At the PET-OMAD-S (machine-learned potential) level, HfO₂ (space group Pa3̄) shows a longitudinal speed of sound in a polycrystal of 6.103 km/s, a transverse speed of sound in a polycrystal of 3.225 km/s and an elastic Debye temperature of 479.0 K. As measured, HfO2 (P21/c) has a Debye temperature of 484 K (polycrystal, from elastic constants, from sonic-resonance elastic moduli).